niobium triselenide (P2_1/m) was studied in SCAN, where its C33 equals 84.3 GPa, its C44 equals 32.3 GPa and its C66 equals 14.4 GPa.
Experimentally, KF (Fm-3m) has a C44 of 12.5 GPa (cubic, single crystal, 298 K). KF (Fm-3m) was studied in revTPSS, where its C33 equals 58.9 GPa, its C44 equals 13.5 GPa and its C66 equals 13.5 GPa.
Eu1 Ge3 Ir1 (I4mm) was studied in r2SCAN+D4, where its C33 equals 180 GPa, its C44 equals 44.7 GPa and its C66 equals 46.6 GPa.
Within DFT (PBEsol), half-Heusler ErPdBi is found to have a C33 of 147 GPa, a C44 of 45.1 GPa and a C66 of 45.1 GPa.
Within DFT-LDA, α-Mg3Bi2 (P-3m1) is found to have a C33 of 77.0 GPa, a C44 of 16.2 GPa and a C66 of 16.0 GPa.
In the lab, LiYF4 (I41/a) shows a C33 of 156 GPa (single crystal), a C44 of 40.9 GPa (tetragonal, single crystal, 298 K) and a C66 of 17.7 GPa (tetragonal, single crystal, 298 K). Within RPBE, LiYF4 (I41/a) is found to have a C33 of 130 GPa, a C44 of 32.9 GPa and a C66 of 23.7 GPa.
antifluorite Be2B (Fm-3m) was studied in r2SCANh, where its C33 equals 261 GPa, its C44 equals 139 GPa and its C66 equals 139 GPa.
As measured, Mg2Sn (Fm-3m) has a C44 of 36.6 GPa. Within r2SCAN+rVV10, antifluorite magnesium stannide (Fm-3m) is found to have a C33 of 89.7 GPa, a C44 of 40.6 GPa and a C66 of 40.6 GPa.
Within DFT-LDA, C1 Re2 (P6_3/mmc) is found to have a C33 of 1022 GPa, a C44 of 278 GPa and a C66 of 271 GPa.
Measurements on HgIn2Te4 (I-42m) find a C33 of 44.7 GPa (defect stannite, single crystal, ultrasonic pulse superposition), a C44 of 21.4 GPa (defect stannite, single crystal, 77 K, ultrasonic) and a C66 of 24.1 GPa (defect stannite, single crystal, ultrasonic pulse superposition). Within rev-vdW-DF2, HgIn2Te4 (I-42m) is found to have a C33 of 36.8 GPa, a C44 of 17.6 GPa and a C66 of 23.4 GPa.
When Al2 Ca3 O12 Si3 (Ia-3d) is measured, the C44 is 104.6 GPa (grossular, garnet, single crystal, 298 K, 99 mol% grossular). Al2 Ca3 O12 Si3 (Ia-3d) was studied in rVV10, where its C33 equals 299 GPa, its C44 equals 95.5 GPa and its C66 equals 95.5 GPa.
dinickel silicide (Pnma) was studied in rev-vdW-DF2, where its C33 equals 332 GPa, its C44 equals 51.3 GPa and its C66 equals 64.9 GPa.
Within rVV10, Ba1 Mn2 P2 (I4/mmm) is found to have a C33 of 118 GPa, a C44 of 47.2 GPa and a C66 of 77.0 GPa.
Measurements on Al (Fm-3m) find a C44 of 28.2 GPa (fcc, single crystal). Within DFT (PBE), aluminum is found to have a C33 of 113 GPa, a C44 of 33.0 GPa and a C66 of 33.0 GPa.
jamesonite Pb4FeSb6S14 was studied in PBE0, where its C33 equals 40.7 GPa, its C44 equals 17.8 GPa and its C66 equals 9.7 GPa.
In the lab, GaS (P63/mmc) shows a C33 of 35.8 GPa (β, single crystal, Brillouin scattering), a C44 of 9.96 GPa and a C66 of 44.3 GPa (Brillouin scattering by Polian et al.). β-gallium(II) sulfide was studied in HSE06+D3, where its C33 equals 49.4 GPa, its C44 equals 12.1 GPa and its C66 equals 46.6 GPa.
In experiments on AlSb (F-43m), the C44 is 40.76 GPa (single crystal, 298 K). aluminum antimonide was studied in rVV10, where its C33 equals 75.3 GPa, its C44 equals 36.1 GPa and its C66 equals 36.1 GPa.
spinel ZnGa2O4 (Fd-3m) was studied in SCAN, where its C33 equals 273 GPa, its C44 equals 124 GPa and its C66 equals 124 GPa.
Within DFT (PBEsol), Bi4Si3O12 (I-43d) is found to have a C33 of 141 GPa, a C44 of 50.4 GPa and a C66 of 50.4 GPa.
Within r2SCAN+D3, half-Heusler titanium nickel tin (F-43m) is found to have a C33 of 257 GPa, a C44 of 75.3 GPa and a C66 of 75.3 GPa.
tetraberyllium boride (P4/nmm) was studied in vdW-DF-cx, where its C33 equals 302 GPa, its C44 equals 167 GPa and its C66 equals 105 GPa.
Within optB86b-vdW, holmium manganite (P6_3cm) is found to have a C33 of 332 GPa, a C44 of 93.5 GPa and a C66 of 55.3 GPa.
Experiment gives Ba (Im-3m) a C44 of 9.5 GPa (300 K, inelastic neutron scattering). Ba (Im-3m) was studied in LAK, where its C33 equals 13.0 GPa, its C44 equals 8.6 GPa and its C66 equals 8.6 GPa.
molybdenum borocarbide (Cmcm) was studied in DFT (PBEsol), where its C33 equals 595 GPa, its C44 equals 183 GPa and its C66 equals 188 GPa.
When Y3Ga5O12 (Ia-3d) is measured, the C44 is 95.52 GPa (garnet, single crystal). Y3Ga5O12 (Ia-3d) was studied in optB86b-vdW, where its C33 equals 268 GPa, its C44 equals 87.2 GPa and its C66 equals 87.2 GPa.
In experiments on CdS (P63mc), the C33 is 93.97 GPa (quoted from Bolef et al.), the C44 is 14.9 GPa (hexagonal, single crystal, constant electric field) and the C66 is 16.3 GPa. Within vdW-DF2, wurtzite cadmium sulfide is found to have a C33 of 76.5 GPa, a C44 of 12.9 GPa and a C66 of 14.6 GPa.
When Cr3Si (Pm-3n) is measured, the C44 is 129 GPa. Cr3Si (Pm-3n) was studied in DFT (PBEsol), where its C33 equals 519 GPa, its C44 equals 154 GPa and its C66 equals 154 GPa.
LiLuF4 (I41/a) was studied in DFT-LDA, where its C33 equals 195 GPa, its C44 equals 43.9 GPa and its C66 equals 21.3 GPa.
In experiments on Mn3 Sn1 (P63/mmc), the C33 is 165.3 GPa (hexagonal kagome, antiferromagnetic, single crystal, 300 K, resonant ultrasound spectroscopy), the C44 is 52 GPa (hexagonal kagome, antiferromagnetic, single crystal, 300 K, resonant ultrasound spectroscopy) and the C66 is 50.8 GPa (hexagonal kagome, antiferromagnetic, single crystal, 300 K, resonant ultrasound spectroscopy). Within vdW-DF2, Mn3 Sn1 (P6_3/mmc) is found to have a C33 of 162 GPa, a C44 of 25.0 GPa and a C66 of 46.4 GPa.
In the lab, SrClF (P4/nmm) shows a C33 of 76.8 GPa (ultrasonic and Brillouin scattering), a C44 of 28.7 GPa (ultrasonic and Brillouin scattering) and a C66 of 31.5 GPa (ultrasonic and Brillouin scattering). Within revPBE+D3, PbFCl-type strontium fluorochloride is found to have a C33 of 74.0 GPa, a C44 of 25.7 GPa and a C66 of 29.0 GPa.
In experiments on KI (Fm-3m), the C44 is 3.64 GPa (cubic, single crystal, 300 K). Within vdW-DF2, potassium iodide (Fm-3m) is found to have a C33 of 31.5 GPa, a C44 of 3.9 GPa and a C66 of 3.9 GPa.
Experimentally, NiCr2O4 (Fd-3m) has a C44 of 83.5 GPa (spinel). spinel nickel chromite (Fd-3m) was studied in DFT (PBEsol), where its C33 equals 230 GPa, its C44 equals 50.8 GPa and its C66 equals 50.8 GPa.